RbCrUO6 (P21/c): theory against experiment

Volume. Calculations give 16.32 Å³/atom with r2SCAN+U. Experiment gives 16.04 Å³/atom (293 K, diffraction).